| Crystal | Space group | Case | expt. | Functional | Remark | Conduction band minimum below the vacuum level [eV] |
|---|---|---|---|---|---|---|
| Al2PAs | - | (110) film, about 8 Å thick, with N for the outermost As | - | DFT-PBEsol | - | 4.09 |
| (100)-oriented tin monosulfide surface | I4/m | slab thickness = 11.1 Å | SnS (orthorhombic (GeS-type, Pnma)): electron affinity 3.78 eV ((100) face, photoemission plus optical absorption) | DFT-HSE06 | - | 3.61 |
| (100)-oriented copper(II) tantalate surface | P-1 | slab thickness = 10.9 Å | - | DFT-HSE06 | not the ground state | 3.99 |
| Cs4TlCl5 | I4 | (110) surface, 15.1 Å film | - | DFT-HSE06 | - | 0.68 |
| (100)-oriented CdIn2GeAs4 surface | I-42m | slab thickness = 6.0 Å | - | DFT-r2SCAN | - | 4.41 |
| (001)-oriented YLF surface | I41/a | slab thickness = 8.0 Å | - | HISS | - | 1.23 |
| ScSb3Se4Te2 | - | sheet | - | DFT-PBEsol | doubtful | 4.82 |
| (110)-oriented HgZnSe2 surface | I-42d | slab thickness = 4.2 Å | - | DFT-r2SCAN | - | 3.88 |
| Ga2TeS | - | Ga-site Zn (next to 1 Ga, 1 S and 2 Te) in a sheet, on 1 of 16 sublattice sites | - | DFT-PBEsol | doubtful | 5.26 |
| Hf3ZrSe6Te2 | Cm | sheet, number of layers: 1 | - | r2SCAN+D3(BJ) | - | 4.91 |
| (11-20)-oriented CaPuO4 surface | R-3m | slab thickness = 7.7 Å | - | DFT-HSE06 | doubtful | 4.21 |
| BiSbTe3 | R3m | sheet, 2L | - | DFT (LDA) | - | 4.70 |